| Formula | Symmetry | System | Method | Remark | Theoretical band gap [eV] | experiment |
|---|---|---|---|---|---|---|
| Hf2Sn2O | P-3m1 | - | HISS | - | 0.0 | - |
| BaAg4Sb2 | R-3m | on the lattice of SrAg4Sb2 | LDA+U+SOC | - | 0.0 | - |
| GeSi7 | Cm | - | M06-2X | - | 2.9 | - |
| BaVNiAs2 | I-4m2 | - | DFT-LDA | - | 0.0 | - |
| In7As2Sb5 | R3m | - | HISS+SOC | - | 0.0 | - |
| GeSi2C2Sn | P3m1 | +1.8% shear strain between [1-100] and [11-20] | HSE | - | 0.0 | - |
| LaAg2GeSi | I4mm | - | HISS | - | 0.0 | - |
| Sr2NiCuSb2 | P-6m2 | +2.4% biaxial strain in the (0001) plane | PBEsol+DMFT | - | 0.0 | - |
| Hg2Ga2S3Se | Cm | on the lattice of In2Ga2S3Se | HSE | - | 0.0 | - |
| ScAuAg2 | P4mm | - | HSE | - | 0.0 | - |
| TaVN2 | Pmn21 | - | HSE | - | 0.0 | - |
| As5P3 | P3m1 | - | HISS+SOC | doubtful | 0.2 | - |
| AgAlSe2 | P3m1 | +1% uniaxial strain along [1-100] | HSE | - | 1.9 | unstrained AgAlSe2 (I-42d): band gap 2.55 eV |
| Ta2Se3 | P21/m | +2.4% biaxial strain in the (100) plane | HSE | - | 0.0 | - |
| NaTlSe2 | P-6m2 | - | SCAN | - | 0.0 | - |
| AgGa2Al5 | Fmmm | - | r²SCAN | - | 0.0 | - |
| Ga5Al3As8 | Amm2 | - | GGA-PBEsol | - | 0.9 | - |
| ZrTiC2 | Pmmn | - | PBEsol+DMFT | - | 0.0 | - |
| Ba2WO4 | I4/mmm | - | PBEsol+SOC | - | 0.0 | - |
| Pb2HfZrO6 | P1 | - | HSE | doubtful: the cells may differ in a second way, such as a distortion that only some of them made, so their differences needn't come from the stated change | 3.7 | - |
| KLaSSe | R3m | - | r2SCANh | - | 3.3 | - |
| Ni4Mg2In5Sn | P-42m | - | GGA-PBEsol | - | 0.0 | - |
| Ga2Al2PAs3 | Fmm2 | -1.5% biaxial strain in the (001) plane | B1WC | - | 1.9 | - |
| CdHgSeTe | Pm | - | CAM-B3LYP | - | 2.7 | - |
| CdWN2 | P63mc | on the lattice of ZnWN2 | r²SCAN | - | 0.0 | - |
| MgCd2Te3 | Cmc21 | -2.25% uniaxial strain along [001] | WC | - | 1.2 | - |
| AsCrF6 | R-3 | - | r2SCAN50 | - | 8.3 | - |
| TiNbAu | P4/nmm | - | HSE | - | 0.0 | - |
| Si3Ge7 | R3m | -2% biaxial strain in the (0001) plane | HSE | - | 0.8 | - |
| Hf2Zr4Ga3O3 | P1 | - | HSE | - | 0.0 | - |
| L12 Pt3Ga | - | - | GGA-PBEsol | - | 0.0 | - |
| Hf3TiPb2 | Fmm2 | - | WC | - | 0.0 | - |